Calculated properties

Formula & Symmetry & System & Theory & Remark & Result & experiment \\
\hline
MnNiP & Pnma & (010) surface, 3.4 Å film & PBE & - & surface energy per unit area 1.62 J m-2 & - \\
orthorhombic AlGaN2 (010) surface & Pmc21 & 5.5-Å-thick slab & PBEsol & - & electron affinity χ 3.60 eV & - \\
monoclinic HfSSe & C2/m & atomically thin sheet, 1L & HSE06@PBE & - & calculated electronic band gap 1.39 eV & - \\
tetragonal NbAgLi2S4 & P-42m & bromine replacing sulfur, Br doping level: 6.25% & PBEsol & - & unit-cell edge length a 6.102 Å; length of lattice vector c 5.776 Å; average nearest-neighbor distance at the 4-coordinate dopant site 2.782 Å; relative change in volume per atom 1.083 % & - \\
monoclinic Ti3SeS2 (010) surface & Cm & 9.8-Å-thick slab & RPBE & - & workfunction 3.21 eV & - \\
Ni3PdSi4 & Pm & - & PBEsol & - & enthalpy of formation -0.58 eV per atom & - \\
BC8 Sn (110) surface & - & H-capped slab of thickness 5.6 Å & PBEsol & - & calculated lowest direct bandgap 1.031 eV & bulk Sn (α (gray tin), Fd-3m): band gap 0.0 eV (zero-gap) \\
monoclinic V2TaTiO8 & P2/m & - & PBEsol & - & density of electronic states g(E) within roughly 0.4 eV on either side of the Fermi level 0.482 states/eV per atom; spin polarization near E_F 91.02 %; largest atomic spin magnetic moment 1.316 Bohr magnetons & - \\
HfTiGe2Si2 & F222 & (110) surface, 4.3 Å film & PBEsol & - & density of electronic states g(E) within roughly 0.2 eV on either side of the Fermi level 0.644 states/eV per atom & - \\
Li2ICl & P4/mmm & - & PBEsol & doubtful: the cell and its end members may not have kept one structure & mixing energy relative to LiCl and LiI in the Fm-3m structure 79.33 meV atom⁻¹ & - \\
zinc-blende AlAs & - & neutral antisite aluminum on the arsenic sublattice, supercell of 32 atoms, under aluminum-rich conditions & PBEsol & - & energy of formation 3.02 eV & - \\
trigonal NbHf5C6 & P-3m1 & tin replacing niobium, on 1 of 4 sublattice sites & PET-MAD-S 1.6 (machine-learned potential) & - & substitutional energy 4.44 eV & - \\
monoclinic GaAl2In3N6 & Cm & - & PET-MAD-S 1.6+D3(BJ) (machine-learned potential) & - & bulk modulus B_0 172 GPa & - \\
wurtzite CdS (10-10) surface & - & 14.5-Å-thick slab & PET-OMat-S (machine-learned potential) & - & surface energy per unit area 0.32 J m-2 & - \\
tetragonal Al6Co (100) surface & I4/mmm & 5.6-Å-thick slab & SevenNet-l3i5 (machine-learned potential) & - & surface energy per unit area 1.02 J m-2 & - \\
monoclinic TiSc2SiO7 & Cm & - & PBEsol & - & enthalpy of formation -3.32 eV per atom & - \\
InGaSeTe & R3m & sheet, 1 layer & PBE+D3(BJ) & - & enthalpy of formation -0.28 eV per atom & - \\
CrCl3 & P3212 & sheet, 2 layers & LDA & - & electron affinity χ 5.02 eV & - \\
trigonal In2TeSe & P3m1 & atomically thin sheet, 3-layer slab & LDA & doubtful & electron affinity χ 5.07 eV & - \\
rhombohedral BiAlO3 & R3c & Pb substituting for Bi, 1 in 8 & LDA & - & total magnetic moment per cell 0.929 Bohr magnetons; largest atomic spin magnetic moment 0.242 Bohr magnetons & - \\
tetragonal WS3 & P4/ncc & - & r²SCAN+D3(BJ) & - & mean atomic volume 23.9 A^3/atom & - \\
AlCuCo & - & (100)-oriented film, thickness ~7 Å, Ti replacing the outermost Al atoms & PBE & - & density of electronic states g(E) within roughly 0.2 eV on either side of the Fermi level 0.799 states/eV per atom; spin polarization near E_F -27.14 %; largest atomic spin magnetic moment 1.229 Bohr magnetons & - \\
rhombohedral AlGa4Sb5 (11-20) surface & R3m & 8.7-Å-thick slab & PBE+D3 & - & IP 4.44 eV & - \\
tetragonal TaMoO4 & P-421m & - & PBE & - & mean atomic volume 11.5 A^3/atom & - \\
tetragonal BiCl2F & P4/mmm & - & HSE06@PBE & - & calculated electronic band gap 2.02 eV & - \\
FeB-type PtY (010) surface & - & 9.0-Å-thick slab & PBEsol & - & workfunction 3.63 eV & - \\
hexagonal Mo3WS8 & P-6m2 & niobium replacing tungsten, on 1 of 4 sublattice sites & GFN1-xTB (tight binding) & doubtful: it relaxed to a cell whose proportions differ from the given one's by over 8% & calculated largest spacing between adjacent energy levels near the Fermi level 0.364 eV; calculated gap between the highest occupied and lowest unoccupied levels 0.000 eV & - \\
FeSe & P4/nmm & sheet, 2 layers & LDA & doubtful & workfunction 4.19 eV & FeSe (P4/nmm): work function 5.05 eV (on the (001) face, by laser photoemission, on a cleaved crystal) \\
B11 ZrAg & P4/nmm & Au substituting for Ag, 1 in 16 & WC & - & density of electronic states g(E) within roughly 0.4 eV on either side of the Fermi level 0.561 states/eV per atom & - \\
Al2TeSe & - & neutral Se-on-Te antisite in a sheet, 36-atom cell, from the pure elements & PBEsol & - & energy of formation -0.87 eV & - \\
monoclinic SnSSe & Cm & atomically thin sheet, 2-layer slab & HSE06@PBE & - & calculated lowest direct bandgap 1.477 eV & - \\
Sr2CN2Cl2 & C2/m & (100) surface, 4.8 Å film & revPBE & - & electron affinity χ 1.07 eV & - \\